Simulation summary

Formula & Symmetry & Case & experiment & Functional & Remark & V/N [Å³/atom] \\
\hline
orthorhombic LaMnGe & Pmmn & spins up-up-down-down & - & r2SCAN & doubtful & 23 \\
Fe3CuO & Pm-3m & - & - & PBEsol & - & 11 \\
hexagonal CaAuP & P-6m2 & - & CaAuP (P63/mmc): volume 20.47 Å³/atom (diffraction) & r2SCAN & - & 21 \\
monoclinic Co3PdNi2 & P2/m & - & - & r2SCAN & - & 12 \\
tetragonal AlMn & P4/mmm & - & - & PBEsol & not the ground state & 12 \\
tetragonal Be2SnPbAs4 & I-4 & at 2 GPa & - & PBEsol & - & 22 \\
TiIrGa5 & P4/mmm & - & - & mBEEF & - & 16 \\
tetragonal BaWO4 & - & -2.4% uniaxial strain along [001] & - & PBEsol & - & 16 \\
C26H17F2NO4 & P-1 & at 2 GPa & C26H17F2NO4 (P-1) at ambient pressure: volume 10.11 Å³/atom (173 K, diffraction) & HSE06+D3(BJ) & doubtful: the cell isn't fully relaxed & 9 \\
rhombohedral Nb3Ru4In & R-3m & - & - & HSE12s & - & 16 \\
monoclinic KIn2GaI4 & P2/m & - & - & PBEsol & - & 39 \\
tetragonal ordered Mg0.25Zn0.75Co & P4/mmm & - & - & MACE-MPA-0 (machine-learned potential) & doubtful: it relaxed to a cell whose proportions differ from the given one's by over 8% & 13 \\
Cs2UO4 & Cmmm & +1% uniaxial strain along [100] & - & PBEsol & - & 26 \\
C18H8N4S2 & C2/m & at 1 GPa & - & HSE06+D3(BJ) & - & 10 \\
Cs2HfF4I2 & I4/mmm & - & - & PET-MAD-S 1.6 (machine-learned potential) & - & 34 \\
TaCo & Pm-3m & -2% biaxial strain in the (001) plane & - & EAM (force field) & not the ground state & 14 \\